Simulation summary

1. GeSi2O6 (space group C222, No. 21), -1% uniaxial deformation along [100]: HSE06@PBE calculated band gap Eg 6.67 eV
2. Zr2SSe3, 2D slab: r2SCAN calculated minimum direct band gap 1.026 eV
3. Pd (space group Fm-3m, No. 225), at 3 GPa: r2SCAN mean atomic volume 14.7 Å³/atom; vs experiment: Pd (Fm-3m) at ambient pressure: volume = 14.75 Å³/atom (diffraction)
4. TiAl (space group P-6m2, No. 187), (11-20) biaxial strain, ε = +1.6%: PET-OMat-S (machine-learned potential) (remark: without LO-TO splitting) highest phonon wavenumber at q = 0 (without LO–TO splitting) 317 cm-1
5. Cu2ScAlO4 (space group P-3m1): HSE06 calculated minimum direct band gap 3.792 eV
6. W2IrPt (space group Pmm2, No. 25), (100) biaxial strain, ε = -0.75%: optB88-vdW D(E) averaged from about 0.2 eV below to about 0.2 eV above EF 0.519 states/eV per atom, mean Fermi velocity ⟨vF⟩ 5.107 10⁵ m/s, energy difference ΔE with respect to the unstrained lattice 3.394 meV/atom, average in-plane stress (σxx + σyy)/2 (tensile > 0) -4.886 GPa
7. CsKPtCl3Br3 (space group R3m, No. 160): PET-MAD-S 1.6 (machine-learned potential) Voigt–Reuss–Hill shear modulus 5.75 GPa, Young's modulus (Voigt–Reuss–Hill average) 14.90 GPa, elastic stiffness coefficient c11 21.58 GPa, elastic stiffness coefficient c12 8.06 GPa, elastic stiffness coefficient c13 7.02 GPa, elastic stiffness coefficient c33 22.43 GPa
8. Ga3Te2Se, 2D slab: LDA (remark: doubtful) valence band maximum below the vacuum level 5.24 eV
9. InGaN2 (space group R3m, No. 160), -3.6% (0001) biaxial strain, out-of-plane dimension fixed: PBE (remark: doubtful: the gap is so narrow that the bands may be inverted) electron effective mass 0.04 m_e
10. K2NiF4-type Ba2PbO4, applied [001]–[110] shear of +5.4%: PBEsol+D3(BJ) energy difference ΔE with respect to the unstrained lattice 6.529 meV/atom, shear stress 2.232 GPa
11. GeBiSbTe4, 2D slab, biaxial in-plane strain ε = +4.8%: RPBE calculated band gap Eg 0.00 eV
12. HfTiSi4 (space group Amm2): PET-OMat-S (machine-learned potential) lowest zone-center optical phonon frequency (negative if imaginary) 142.0 cm-1
13. Sr3V2IrO9 (space group C2/c, No. 15): PBE+U ΔEf -2.61 eV per atom
14. ReSeTe (space group P-3m1, No. 164): PET-OMat-S (machine-learned potential) (remark: doubtful: it includes the strain energy of another functional's geometry) ΔEf 0.08 eV per atom
15. Ga3B2As5 (space group R3m, No. 160): revTPSS (remark: doubtful: the gap is so narrow that the bands may be crossed or inverted) calculated minimum direct band gap 0.067 eV
16. CaCu5-type LaNi5, (0001) biaxial strain, ε = +1.6%: PET-OMat-S (machine-learned potential) mean atomic volume 14.5 Å³/atom; vs experiment: unstrained LaNi5 (P6/mmm): volume = 14.42 Å³/atom (diffraction)
17. WAl (space group Cmme): r2SCAN mean atomic volume 15.6 Å³/atom
18. K2VNbO6 (space group Fm-3m, No. 225): rSCAN (remark: doubtful) electron effective mass 0.41 m_e
19. Y2Zr2O7 (space group Fd-3m), -0.8% biaxial strain in the (001) plane: PBEsol electron effective mass 0.70 m_e
20. Na2VGeO5 (space group P4/nmm): PBE+U ΔEf -2.28 eV per atom
21. La2Ni2Ga3Al (space group Amm2, No. 38), (010) biaxial strain, ε = -1.5%: PBEsol longest La–X distance (X = first-shell neighbor) 3.333 angstrom, strain perpendicular to the (010) plane 0.884 %
22. Fe3CoMn2 (space group P3m1): PET-OMat-S (machine-learned potential) lowest zone-center optical phonon frequency (negative if imaginary) 84.43 cm-1
23. Hf3Si3N8 (space group P-6, No. 174): PET-OMat-S (machine-learned potential) elastic stiffness coefficient c44 37.20 GPa, Hill-averaged Poisson ratio 0.370, polycrystalline P-wave velocity 5.764 km s⁻¹, vt (polycrystal) 2.618 km s⁻¹, elastic Debye temperature θD 367.5 K
24. Pt3CuAl4 (space group R3, No. 146): PBEsol mean atomic volume 14.2 Å³/atom
25. NaSbSeTe, 2D slab: RPBE valence band maximum below the vacuum level 4.91 eV
26. Sn2CGe (space group R3m, No. 160): PET-OMat-S (machine-learned potential) Voigt–Reuss–Hill shear modulus 30.09 GPa, Young's modulus (Voigt–Reuss–Hill average) 77.75 GPa, elastic stiffness coefficient c11 95.62 GPa, elastic stiffness coefficient c12 38.90 GPa, elastic stiffness coefficient c13 41.91 GPa, elastic stiffness coefficient c33 130.4 GPa
27. TiO2 (space group P3_221, No. 154), in the SnO2 lattice: r²SCAN0 calculated minimum direct band gap 6.428 eV; vs experiment: unstrained TiO2 (anatase, I41/amd): smallest direct gap = 3.5 eV
28. w-BN (space group P6_3mc, No. 186), +1.5% uniaxial deformation along [11-20]: non-SCC DFTB (tight binding) energy difference ΔE with respect to the unstrained lattice 2.891 meV/atom, stress along the uniaxial loading direction (positive for tension) 9.461 GPa
29. TaSi2 (space group Fm-3m, No. 225): PBEsol energy relative to the P6222 phase 979.8 meV/atom
30. Zr3Ti3In2C2 (space group P4mm): SevenNet-l3i5 (machine-learned potential) bulk modulus B0 139 GPa
31. RuCu2Al (space group F-43m): LAK ΔEf -0.20 eV per atom
32. 2H-LiNbS2 (space group P63/mmc), at 2 GPa: PBE lowest zone-center optical phonon frequency (negative if imaginary) 61.67 cm-1, average electronic part of the relative permittivity 12.09, direction-averaged n(0) 3.477